Calculated properties

tetragonal Sr3BN3 (P4/mmm) was studied in DFT (r2SCAN), where its volume per atom equals 17.5 Å^3/atom. ZrMgSi (P-6m2) was studied in DFT (PBEsol), where its density of states within about 0.2 eV of the Fermi energy equals 0.380 states/eV per atom, its ⟨vF⟩ equals 5.518 10⁵ m/s, its Hill-averaged shear modulus GH equals 43.55 GPa, its E_Hill equals 113.5 GPa, its C11 equals 180.2 GPa and its C12 equals 70.08 GPa. monoclinic LaSc2In2N5 (C2/m) was studied in DFT (r2SCAN) (remark: doubtful), where its direction-averaged hole mass mh (harmonic mean) equals 0.646 mₑ. Within hybrid DFT (HSE06), hexagonal Ag2LaZn3 (P6/mmm) is found to have a calculated E_gap of 0.00 eV. Within PET-OMAD-S (machine-learned potential), tetragonal Hg2SnSiAs4 (I-4) is found to have a formation energy from the elements of 0.00 eV per atom. Within DFT (r2SCAN), monoclinic Lu4HfZrN6 (C2/m) is found to have a volume per atom of 12.7 Å^3/atom. Within PET-OMAD-S (machine-learned potential), monoclinic YAuS2 (P2/m) is found to have a formation energy from the elements of -1.25 eV per atom. monoclinic La8SeO3 (Cm) was studied in DFT (PBEsol), where its volume per atom equals 26.6 Å^3/atom. AuAlS2 (R-3m) was studied in SG4, where its lowest optical-branch frequency at the BZ center (negative for an imaginary mode) equals 85.95 cm-1. Within DFT (PBEsol), BePbSn2Te4 (P2/m) (remark: without LO-TO splitting) is found to have a highest-frequency Γ mode without LO–TO splitting of 176 cm-1. Within hybrid DFT (HSE06), hexagonal ordered Si0.5Sn0.5 (P-6m2) (-2% biaxial strain in the (0001) plane) is found to have a calculated E_gap of 0.64 eV. tetragonal Pd2Cu2InSn (I4mm) was studied in DFT (PBEsol), where its formation energy from the elements equals -0.26 eV per atom. tetragonal InGaAl2N4 (P-42m) was studied in PBEsol+D3(BJ), where its volume per atom equals 11.8 Å^3/atom. orthorhombic Br3F (Cmc21) was studied in HSE06+D3, where its volume per atom equals 31.4 Å^3/atom. tetragonal MgHg2Zn2Se5 (I-4m2) was studied in DFT (r2SCAN), where its unit cell dimension a equals 4.178 Å, its length of lattice vector c equals 29.79 Å, its calculated density equals 6.074 g/cm³ and its average nearest-neighbor distance equals 2.538 Å. D022 vanadium trialuminide (I4/mmm) (-0.8% uniaxial strain along [100]) was studied in DFT (r2SCAN), where its length of lattice vector c equals 8.249 Å, its calculated density equals 3.807 g/cm³, its average nearest-neighbor distance equals 2.641 Å, its distance from aluminum to the closest atom in its first coordination shell equals 2.641 Å, its d_max from Al to its first coordination shell equals 2.792 Å and its average lateral strain equals 0.202 %. Experimentally, unstrained VAl3 (D0_22, I4/mmm) has a = 3.78, c = 8.33 Å. NaCl-type indium monoarsenide (-1.5% uniaxial strain along [110]) was studied in DFT (r2SCAN) (remark: without LO-TO splitting), where its highest-frequency Γ mode without LO–TO splitting equals 122 cm-1. In the lab, unstrained InAs (F-43m) shows a highest zone-centre phonon of 214.8 cm⁻¹. tetragonal Hf2VIn (P4/mmm) was studied in SCAN+rVV10, where its formation energy from the elements equals -0.15 eV per atom. monoclinic Ca3Mg3La4 (P2/m) was studied in hybrid DFT (HSE06) (remark: doubtful: the cell and its end members may not have kept one structure), where its ΔH_mix relative to Ca3La2 (R-3m) and Mg3La2 (R-3m) equals -61.65 meV per atom. orthorhombic AlB4N5 (Imm2) (at 6 GPa) was studied in DFT (r2SCAN), where its calculated E_gap equals 3.87 eV. Within DFT (r2SCAN), orthorhombic Cd2HgSTe2 (Imm2) is found to have a direction-averaged hole mass mh (harmonic mean) of 0.152 mₑ. Within PBEsol+D3, triclinic NTe2O (P-1) (remark: doubtful: it includes the strain energy of another functional's geometry) is found to have a formation energy from the elements of 0.04 eV per atom. trigonal ZnZr (P-3m1) was studied in TM, where its volume per atom equals 19.1 Å^3/atom. As measured, ZnZr (Pm-3m) has a volume of 18.56 Å³/atom (diffraction). Ga3Al2Bi4Sb (P1) was studied in PET-OMat-S (machine-learned potential), where its K0 equals 36 GPa.